DFT results

Measurements on MgSiP2 (I-42d) find a = 5.718 Å (chalcopyrite, 298 K). With rev-vdW-DF2, we obtain for chalcopyrite MgSiP2 [I-42d] a lattice parameter along the a axis of 5.733 angstrom and a length of lattice vector c of 10.216 angstrom.
Experimentally, FeGe2 (I4/mcm) has a = 5.911, c = 4.951 Å (CuAl2 type). With LDA, we obtain for CuAl2-type FeGe2 a lattice parameter along the a axis of 5.746 angstrom and a length of lattice vector c of 4.845 angstrom.
Measurements on CuWO4 (P-1) find a = 4.709, b = 5.845, c = 4.884 Å (triclinic cuproscheelite, powder x-ray diffraction, on the paper's own axes). With r²SCAN+rVV10, we obtain for triclinic CuWO4 [P-1] a lattice parameter along the a axis of 4.670 angstrom, a lattice parameter b of 4.859 angstrom, a length of lattice vector c of 5.822 angstrom, a unit cell angle ∠(b, c) of 88.04 °, a lattice angle β of 83.06 ° and a γ of 87.53 °.
In the lab, GeTe (Fm-3m) shows a = 5.996 Å (rock salt). Calculations on cubic GeTe with r²SCAN+D3 yield a lattice parameter along the a axis of 5.938 angstrom.